Calculated properties

[DFT (r2SCAN)] ferroelectric orthorhombic hafnium(IV) oxide: Θ_D (elastic) = 500.2 K [lab value: HfO2 (P21/c): Debye temperature = 484 K (polycrystal, from elastic constants, from sonic-resonance elastic moduli)]
[DFT-PBEsol] TiTa₂W₂C₅ in #44: computed band gap = 0.00 eV
[PBE+D3(BJ)] ordered H₂Mg₀.₅Zn₀.₅O₂ in #12: volume per atom = 8.1 Å³/atom
[TPSS] LaBi3 in Pm-3m (remark: without LO-TO splitting): highest Γ-point phonon frequency = 102 cm⁻¹
[PET-MAD-S 1.6 (machine-learned potential)] Zr₂NiZnGe₂ in #71, -2.4% biaxial strain in the (010) plane: volume per atom = 15.9 Å³/atom
[DFT (r2SCAN)] TaVMoO₈ in #8, -4.5% biaxial strain in the (100) plane, other dimensions held: m_h* (harmonic average over directions) = 1.971 m_e, strain-induced change in total energy = 69.59 meV per atom, average in-plane stress (σ_xx + σ_yy)/2 (tensile > 0) = -20.51 GPa
[PET-OMat-S (machine-learned potential)] RuMn₃N in #5 (remark: not the ground state; doubtful: it relaxed to a cell whose proportions differ from the given one's by over 8%; without LO-TO splitting): highest Γ-point phonon frequency = 678 cm⁻¹
[MACE-MPA-0+D3(BJ) (machine-learned potential)] LaAlH₆ in #166, +1% biaxial strain in the (0001) plane: volume per atom = 9.6 Å³/atom
[DFT-PBEsol] CdAgCu2 in P4/mmm: theoretical density = 9.793 g/cm^3, unit-cell edge length a = 4.048 Å, lattice constant c = 3.595 Å, mean distance between the cadmium site and the 12 closest atoms = 2.759 Å
[PET-MAD-S 1.6 (machine-learned potential)] ordered Cd₀.₅Zn₀.₅S₀.₅Se₀.₅ in #160: volume per atom = 24.0 Å³/atom
[DFT-PBEsol] Li₆CS in #187: volume per atom = 12.4 Å³/atom
[DFT-PBEsol] monoclinic gallium sesquioxide, +2% uniaxial strain along [010]: unit-cell edge length a = 12.15 Å, cell parameter along the b axis = 3.111 Å, lattice constant c = 5.817 Å, theoretical density = 5.834 g/cm^3, mean NN distance = 1.868 Å, minimum distance from O to its nearest neighbors = 1.840 Å [lab value: Ga2O3 (beta (monoclinic), C2/m): a = 12.214, b = 3.037, c = 5.798 Å (on the paper's own axes); unstrained Ga2O3 (β, C2/m): density = 5.95 g/cm³]
[DFT (LDA)] Ca₂CdCuS₄ in #123: heat of formation = -1.24 eV/atom
[CHGNet 0.3.0 (machine-learned potential)] spinel cadmium selenochromite, -1% uniaxial strain along [111]: strain-induced change in total energy = 0.342 meV per atom, longitudinal stress in uniaxial tension (+) or compression (−) = -0.493 GPa
[DFT-PBEsol] ordered PbHf₀.₅Ti₀.₅O₃ in #123: volume per atom = 13.0 Å³/atom
[DFT (r2SCAN)] ZnFeO₂ in #123: total magnetic moment per atom = 0.87 μB per atom
[SevenNet-0 (machine-learned potential)] KAgO in #194: lowest optical phonon frequency at Γ (imaginary shown as negative) = -60.42 cm⁻¹
[DFT-PBEsol] ordered Sc₀.₅In₀.₅N in #123, -0.75% uniaxial strain along [001]: strain-induced change in total energy = 0.556 meV per atom, longitudinal stress in uniaxial tension (+) or compression (−) = -1.867 GPa
[DFT-PBEsol] Ta₃MoO₆ in #146: density of states within about 0.2 eV of the Fermi energy = 0.535 states/eV per atom
[SevenNet-0 (machine-learned potential)] ordered Ba₀.₅Ca₀.₅CdO₂ in #123: heat of formation = -1.75 eV/atom
[PW91] Na₃SI in #221, started as R32: heat of formation = -1.19 eV/atom
[DFT-PBE] Fe2Pd3CuC in Fd-3m: volume per atom = 12.8 Å³/atom
[rSCAN] AuCu3-type YIn₃ in #221 (remark: doubtful): Fermi velocity averaged over the Fermi surface = 6.744 10⁵ m/s
[PET-MAD-S 1.6 (machine-learned potential)] VMoCo₂Si₂ in #31, -0.75% biaxial strain in the (001) plane: volume per atom = 11.9 Å³/atom